Calculated properties

## Ru4W (I4/m, No. 87)
hybrid DFT (HSE06) results
cell volume per atom: 13.8 A^3/atom

## CuCa3N2O (P4/mmm, No. 123), +1% uniaxial strain along [001]
HSE12s results
cell volume per atom: 14.9 A^3/atom

## C4H5N3O2 (P1, No. 1)
r2SCAN+D3(BJ) results
cell volume per atom: 9.3 A^3/atom
experimental value: volume = 9.69 Å³/atom (105 K, diffraction)

## Co3LaBa2O7 (P1, No. 1)
PBE+U results
cell volume per atom: 14.3 A^3/atom